Computed values

formula	measured	method	cell volume per atom [A^3/atom]
beryl (Be3Al2Si6O18)	volume = 11.64 Å³/atom (diffraction)	PBE0	11.7
C15 ScAl2	-	PBE	18.2